First-principles data

BaNCSCl (space group P2$_{1}$/m, No. 11), (010) face, d$_{slab}$ = 9.3 Å; r2SCAN; calculated smallest direct gap 4.551 eV
B1 ZrC, neutral zirconium vacancy (V$_\text{Zr}$), 32-atom cell, C-rich growth conditions; PET-MAD-S 1.6 (machine-learned potential); formation energy 6.95 eV
L11 NiCu, neutral copper vacancy (V$_\text{Cu}$), 32-atom cell, Cu-rich growth conditions; PBEsol; formation energy 1.51 eV
YPbPS (space group P4/mmm, No. 123), (110) face, d$_{slab}$ = 5.7 Å; PET-OMAD-S (machine-learned potential); surface energy 0.46 J/m2
PbCdSeTe (space group R3m, No. 160); PET-MAD-S 1.6 (machine-learned potential); lowest optical phonon at the zone centre (negative if imaginary) 52.52 cm⁻¹
As$_{4}$P$_{3}$Br$_{3}$ (space group Cm, No. 8), 2D slab, 1 monolayer; PBE+D3(BJ); cleavage energy 0.32 J/m2
zircon-type YVO$_{4}$; PBEsol; static dielectric constant 11.5; vs expt.: static permittivity = 11.03 (polycrystal, microwave TE01δ resonator)
ordered GeS₀.₂₅Se₀.₂₅Te₀.₅ (space group Cm); PBEsol; volume 23.4 Å³/atom
NbWMo (space group Fmm2, No. 42), (010) face, d$_{slab}$ = 4.6 Å; PBEsol; density of states within about 0.2 eV of the Fermi level 1.085 states/eV per atom
PtPd$_{2}$Ni (space group R3m, No. 160); LDA (remark: doubtful); density of states within about 0.4 eV of the Fermi level 1.399 states/eV per atom
Al$_{3}$PAs$_{2}$ (space group I-4m2, No. 119), (100) face, d$_{slab}$ = 9.9 Å; RPBE (remark: doubtful: it includes the strain energy of another functional's geometry); surface energy 0.72 J/m2
Ni$_{3}$Fe (space group Pmmn, No. 59), (100) face, d$_{slab}$ = 6.0 Å; PBEsol; surface energy 2.36 J/m2
Zr8CN7 (space group Fm-3m); WC; density of states within about 0.4 eV of the Fermi level 0.318 states/eV per atom
Li$_{4}$Ag$_{2}$BiSb (space group P-4m2, No. 115); r2SCAN; density 6.332 g/cm³; mean distance to the nearest neighbour 2.881 Å; mean distance from Bi to its 8 nearest neighbours 2.935 Å; mean distance from Sb to its 8 nearest neighbours 2.871 Å
TaMoN2 (space group P63/mmc), neutral Ta-on-Mo antisite, 32-atom cell; r2SCAN; mean outward shift of the defect site's first shell of neighbours -0.003 Å; largest shift of a host atom 0.018 Å
body-centered cubic Nb, (111) face, d$_{slab}$ = 7.5 Å; r2SCAN (remark: doubtful: it includes the strain energy of another functional's geometry); surface energy 2.52 J/m2; vs expt.: Nb (Im-3m): mean surface energy = 2.1 J/m² (high temperature, near melting point)